Simulation summary

Cs2KInI6 [Fm-3m], -2.4% biaxial strain in the (001) plane; DFT (PBEsol); electron effective mass m* 0.30 m_0
MoSiAs [P4/nmm]; DFT (PBEsol); formation energy from the elements -0.33 eV per atom
lanthanum yttrium sulfide (LaYS3) [P3m1], uniaxial strain ε = +1% along [11-20]; MACE-MPA-0+D3(BJ) (machine-learned potential) (remark: without LO-TO splitting); ω_max(Γ) 287 1/cm
Cu3Si4O12 [Im-3]; WC; magnetization M 0.05 Bohr magnetons per atom
Li3Cr2FeO6 [C2/m]; PBE+U; formation energy from the elements -2.26 eV per atom
rutile hafnium oxide; SevenNet-0 (machine-learned potential); c44 90.90 GPa; Poisson's ratio (Hill) 0.293; polycrystalline longitudinal sound velocity 5.905 km/s; transverse sound velocity vt of the polycrystalline aggregate 3.197 km/s; Debye temperature from elastic constants 455.1 K [expt.: HfO2 (P21/c): Debye temperature = 484 K (polycrystal, from elastic constants, from sonic-resonance elastic moduli); HfO2 (phase not stated): Poisson's ratio = 0.2]
ordered Cd0.4Zn0.6S0.8Se0.2 [R3m]; PET-OMAD-S (machine-learned potential); c44 20.31 GPa; Poisson's ratio (Hill) 0.335; polycrystalline longitudinal sound velocity 4.532 km/s; transverse sound velocity vt of the polycrystalline aggregate 2.260 km/s; Debye temperature from elastic constants 269.5 K
InB2N2P [Imm2]; r2SCAN meta-GGA; D(E) averaged from about 0.2 eV below to about 0.2 eV above EF 0.080 states/eV per atom
ScGa2BP4 [Pm], at 4 GPa; RPBE; hole eff. mass (directional harmonic avg.) 0.650 m_0
SnSi2Ge3 [Imm2]; HSE06 hybrid DFT; calculated Eg (direct) 1.141 eV
LiRh [P-6m2], -3% biaxial strain in the (0001) plane; r2SCAN meta-GGA; cell volume per atom 12.4 Å³/atom
ordered Ba0.5Sr0.5TiO3 [P4mm], under biaxial strain of +1.6% in the (001) plane, other dimensions fixed; PET-MAD-S 1.6+D3(BJ) (machine-learned potential); E_strain 7.697 meV/atom; average in-plane normal stress (+ tensile, − compressive) 6.031 GPa